With AM05, we obtain for BaMgAu2 in #166 a volume of 26.4 Å³ per atom.

Calculations on SrInGeH in #156 with SevenNet-0 (machine-learned potential) yield a volume of 22.3 Å³ per atom.

With r2SCAN meta-GGA, we obtain for LuAl2N3 in #44 a volume of 12.2 Å³ per atom.

With PET-OMAD-S (machine-learned potential), we obtain for HfZrN2O in I4mm a volume of 17.2 Å³ per atom.

With TM, we obtain for NiAs-type AuSn a volume of 22.4 Å³ per atom. Measurements on it find a volume of 22.35 Å³/atom (diffraction).

With r2SCAN meta-GGA, we obtain for SnGe4 in #160 (-0.8% [0001] uniaxial strain) a volume of 25.1 Å³ per atom.

With TM, we obtain for ZrO2 in P42/nmc (+2% uniaxial strain along [100]) a volume of 11.4 Å³ per atom. In the lab, unstrained ZrO2 (P42/nmc) shows a volume of 11.13 Å³/atom (diffraction).

Calculations on Sr2CuO2F2 in #139 with DFT-LDA yield a volume of 13.5 Å³ per atom.

With HSE06 hybrid DFT, we obtain for Ti6InBi in P-6m2 a volume of 18.0 Å³ per atom.

Calculations on ScPt2Pb in #225 with HSE06 hybrid DFT yield a volume of 18.6 Å³ per atom.

Calculations on Y4In3GaSe2 in #6 (+0.8% [010] uniaxial strain) with r2SCAN meta-GGA yield a volume of 25.2 Å³ per atom.

With optB88-vdW, we obtain for TaZn in #123 a volume of 16.1 Å³ per atom.

Calculations on MgZn2Se3 in #119 (-1% biaxial strain parallel to (001)) with DFT (PBEsol) yield a volume of 23.4 Å³ per atom.

Calculations on Ti2Ag2C in #166 with DFT (PBEsol) yield a volume of 14.4 Å³ per atom.

Calculations on NiAs-type IrSn (at 6 GPa) with PET-OMat-S (machine-learned potential) yield a volume of 19.2 Å³ per atom. Experimentally, IrSn (P63/mmc) at ambient pressure has a volume of 19.05 Å³/atom (diffraction).

With rev-vdW-DF2, we obtain for WFe3Si2 in P4/mmm a volume of 11.2 Å³ per atom.

With MACE-MPA-0+D3(BJ) (machine-learned potential), we obtain for Cd3Hg2Se5 in #119 (+2% [100] uniaxial strain) a volume of 29.4 Å³ per atom.

With HSE06 hybrid DFT, we obtain for MgHgS2 in P3m1 (+0.75% uniaxial strain along [1-100]) a volume of 24.4 Å³ per atom.

Calculations on BaErB2O6 in #148 with OFR2 yield a volume of 13.6 Å³ per atom.

Calculations on TiPtS3Se in #156 (+0.8% biaxial strain parallel to (0001)) with rVV10 yield a volume of 20.6 Å³ per atom.

With r²SCAN+D3(BJ), we obtain for Ga2Ge2O7 in Fd-3m a volume of 9.5 Å³ per atom.

With PET-OMat-S (machine-learned potential), we obtain for HfZrN in #156 a volume of 16.0 Å³ per atom.

With HSE06 hybrid DFT, we obtain for B2NP in #115 a volume of 8.5 Å³ per atom.

With DFT (PBEsol), we obtain for Cu2CdSiS4 in #7 a volume of 18.7 Å³ per atom. Experimentally, Cu2CdSiS4 (Pmn21) has a volume of 19.24 Å³/atom (diffraction).

Calculations on Ta2Ti2CN3 in #156 with SCAN yield a volume of 10.5 Å³ per atom.

With r2SCAN meta-GGA, we obtain for CdZn3Ge2O8 in #166 a volume of 10.9 Å³ per atom.

Calculations on CsErS2 in #166 with r2SCAN meta-GGA yield a volume of 28.7 Å³ per atom.

With PET-OMat-S (machine-learned potential), we obtain for Sc4Au3In in R-3m (-1% biaxial strain in the (10-10) plane) a volume of 20.3 Å³ per atom.

With DFT-LDA, we obtain for TaTiB4 in P6/mmm a volume of 8.5 Å³ per atom.

Calculations on CsRbLi2ZrSe4 in #3 with r2SCAN meta-GGA yield a volume of 31.4 Å³ per atom.

Calculations on LaSc2LuO6 in P3m1 with r2SCAN meta-GGA yield a volume of 12.8 Å³ per atom.

Calculations on Cu2AuSbSe4 in #121 with DFT (PBEsol) yield a volume of 23.4 Å³ per atom.